Computed values

Q: What does r2SCAN give for Kurrol's salt (sodium metaphosphate) (P2₁/c, no. 14)?
A: The K0 is 40 GPa.

Q: What does vdW-DF3-opt2 give for H3 Li2 N1 Te1 (P2₁/c, no. 14)?
A: The ΔHf is -0.64 eV/atom.

Q: What does r²SCAN+rVV10 give for a Ge3 Ni4 Si1(210) slab (P2₁/m, no. 11) (no spin)?
A: The electron work function is 5.07 eV.

Q: What does r2SCAN give for a Lu1 O4 Y1(111̄) slab (Cm, no. 8)?
A: The surface energy is 1.02 J m⁻².

Task: estimate the r2SCAN result for a Ca9 Na2 O4 Sn3(010) slab (Cmmm, no. 65) (remark: on (010), N next to Ca, H to O).
Answer: r2SCAN energy of NH₃ fragments coadsorbed on neighboring sites -1.06 eV

Task: estimate the r2SCAN result for Al1 Be1 Li1 S4 Zn1 (Pc, no. 7).
Answer: ΔHf -1.27 eV/atom

Task: estimate the a learned potential result for Cu1 Pd2 Ta1 (I4/mmm, no. 139) (pair: Cu Pd).
Answer: lowest two-atom swap energy from a machine-learned potential (MLIP-relaxed cells, no DFT relaxation) 0.45 eV and E(lowest other ordering) − E(crystal) from an ML potential (ML-relaxed cells without DFT relaxation, smallest cells only unless clearly negative in another) 64 meV/atom

Q: What does r2SCAN give for CuAu-I InAlAs₂?
A: The mass per unit volume is 4.75 g/cm^3 and the ΔE vs. competing phases is 14 meV/atom.

Q: What does r2SCAN give for Ag1 In3 Mn3 Pd1 Rh4 (P2₁, no. 4)?
A: The K0 is 149 GPa.

Task: estimate the r²SCANh result for S16 Sr1 Zn15 (Pc, no. 7).
Answer: ΔHf -1.09 eV/atom

Task: estimate the r²SCAN+U result for clinopyroxene CaNiGe₂O₆.
Answer: shear modulus of elasticity 55 GPa and Young's modulus 143 GPa

Q: What does r2SCAN give for the (110) surface of Ca2ZnN2 (I4/mmm) (remark: on (110), N next to Ca, H to Ca and N)?
A: The activation barrier Ea for NH₃(ads) dissociation calculated with the r2SCAN functional is 0.42 eV and the r2SCAN transition-state energy for NH₃ dissociation is -0.17 eV.

Task: estimate the r²SCAN+rVV10 result for O2 Rb1 Sb1 (C2/c, no. 15).
Answer: mean atomic volume 20.2 Å³ per atom

Q: What does r2SCAN give for Ba3 Ir1 O6 (P2₁/c, no. 14)?
A: The largest atomic magnetic moment is 1.19 μB, the saturation magnetisation μ_0M_s is 0.00 T and the lowest energy among non-FM spin configurations, referenced to FM is -24 meV per magnetic atom.

Task: estimate the r2SCAN result for La2SiC (I-42d).
Answer: K0 63 GPa

Task: estimate the r2SCAN result for Al3 Hf1 Sc1 V1 (R3m, no. 160).
Answer: calculated Eg 0.00 eV

Task: estimate the r2SCAN result for potassium orthovanadate (I4̄2m, no. 121).
Answer: mean atomic volume 20.1 Å³ per atom
Experimentally, it has a volume of 17.82 Å³/atom (diffraction).

Q: What does r²SCAN+rVV10 give for Ag1 Gd1 Hg22 Mg8 Te32 (Cm, no. 8)?
A: The K0 is 37 GPa.

Q: What does r2SCAN give for Hf2Zr2TiSi4 (P41212)?
A: The mass per unit volume is 7.41 g/cm^3, the cohesive energy is 6.20 eV/atom and the D(EF) is 0.562 per eV per atom.

Task: estimate the the study of a defect in HSE06 (with r²SCAN's lattice and size correction) result for the hydrogen interstitial (Hᵢ) in chalcopyrite lithium gallium telluride (I4̄2d, no. 122).
Answer: EC − ED (HSE06) 1.27 eV, defect acceptor charge transition level (CTL) relative to EV from the HSE06 hybrid functional 1.26 eV, deepest defect transition level measured from the nearer of the VBM and CBM (HSE06) 1.26 eV and E_f(H_i⁺, EF = E_VBM) from HSE06 referenced to H₂(g) 0.76 eV

Task: estimate the r²SCAN+rVV10 result for Ag2 Li1 P3 S9 (C2/m, no. 12).
Answer: mass per unit volume 3.21 g/cm^3, ΔE vs. competing phases 6 meV/atom and cohesive energy 3.47 eV/atom

Q: What does r2SCAN give for Nb9 S2 Se2 (C2/m, no. 12)?
A: The mean atomic volume is 19.2 Å³ per atom.

Task: estimate the r2SCAN result for a Ga1 Nb3 Si5(022̄1) slab (P3₁21, no. 152).
Answer: electron work function 4.34 eV

Q: What does r²SCAN+U give for F6 Mg2 V1 (P4₂/mnm, no. 136)?
A: The shear modulus of elasticity is 46 GPa and the Young's modulus is 120 GPa.

Q: What does r²SCAN+rVV10 give for the (001) surface of Ba2MgO3 (C2/c)?
A: The depth of the valence band maximum below the vacuum level in semilocal DFT is 4.76 eV and the electron affinity (semilocal DFT) is 0.71 eV.

Q: What does r²SCAN+rVV10 give for As3 Br2 Cl1 Zn6 (Pbam, no. 55)?
A: The mass per unit volume is 4.79 g/cm^3, the ΔE vs. competing phases is 11 meV/atom and the cohesive energy is 2.51 eV/atom.

Task: estimate the r2SCAN result for B2 F14 Ta1 Y1 (P422, no. 89).
Answer: total magnetic moment per atom 0.00 μB per atom

Task: estimate the GW (G0W0 from r²SCAN) result for CaAl2Si2-type BaCd₂As₂ (start: r²SCAN).
Answer: calculated Eg 1.00 eV
Experiment gives it a band gap of 0.73 eV (powder, photoluminescence).

Task: estimate the r²SCAN+rVV10 result for Au1 Hg2 (P6₃/mmc, no. 194).
Answer: ΔHf 0.09 eV/atom

Q: What does r²SCAN+rVV10 give for the (100) surface of In2SiS3 (P-1)?
A: The surface energy is 0.25 J m⁻².

Q: What does r2SCAN give for a F20 Mg3 Zn7(110) slab (Cmmm, no. 65)?
A: The surface energy is 0.72 J m⁻².

Q: What does HSE06 give for As4 Si1 Te7 (P3̄m1, no. 164)?
A: The calculated minimum direct band gap is 0.38 eV and the calculated band-gap energy (incl. SOC) is 0.17 eV.